Calculated properties

According to GGA-PBEsol, Be2Na2O3 [P21/c] has a cell volume per atom of 9.0 Å³/atom.
According to SevenNet-l3i5 (machine-learned potential), Sr2AlGaGe2 [Pmm2] has a cell volume per atom of 25.7 Å³/atom.
At the PET-OMat-S (machine-learned potential) level, CuSn4 [Ccce] shows a cell volume per atom of 25.0 Å³/atom.
At the PET-MAD-S 1.6 (machine-learned potential) level, AlGaInP3 [P3m1] shows a cell volume per atom of 22.1 Å³/atom.
At the GGA-PBEsol level, CrCuS4Ti [Imma] shows a cell volume per atom of 16.8 Å³/atom.
At the PET-OMat-S (machine-learned potential) level, AlB3P4 [P-43m] shows a cell volume per atom of 14.0 Å³/atom.
According to GGA-PBEsol, GeSi3Sn2 [Imm2] has a cell volume per atom of 24.9 Å³/atom.
At the GGA-PBEsol level, orthorhombic MgN2Si [Pna21] shows a cell volume per atom of 10.7 Å³/atom.
At the optB88-vdW level, HgPt3 [Pm-3m] shows a cell volume per atom of 17.0 Å³/atom.
According to BLYP, Ag8F3O [P-3m1] has a cell volume per atom of 16.3 Å³/atom.
At the PBE+D3(BJ) level, Al2SSe3Tl2 [P3m1] shows a cell volume per atom of 26.7 Å³/atom.
According to GGA-PBEsol, Pb3Se4Sn [Pm-3m] has a cell volume per atom of 27.9 Å³/atom.
At the PBE+D3(BJ) level, Cl3V [R-3] shows a cell volume per atom of 21.9 Å³/atom. In the lab, it shows a volume of 22.62 Å³/atom (diffraction).
According to SevenNet-l3i5+D3(BJ) (machine-learned potential), HfSSe [P2/m] has a cell volume per atom of 23.2 Å³/atom.
According to PBE+D3(BJ), Mo2O8Zr [P-3m1] has a cell volume per atom of 16.1 Å³/atom. In the lab, Mo2O8Zr (C2/c) shows a volume of 13.00 Å³/atom (diffraction).
According to GGA-PBEsol, In2PSb [P3m1] has a cell volume per atom of 29.8 Å³/atom.